Calculated properties

* Sc3Mg2Pd3 in P63/mcm: r2SCAN shear modulus 26 GPa, Young's modulus 70 GPa
* B (boron) in Pnnm: HSE06 calculated least direct gap 2.38 eV, density 2.60 g/cm³, energy above competing phases 31 meV/atom [experiment: band gap 2.1 eV (near-infrared and optical absorption edge), density 2.52 g/cm³ (γ (orthorhombic))]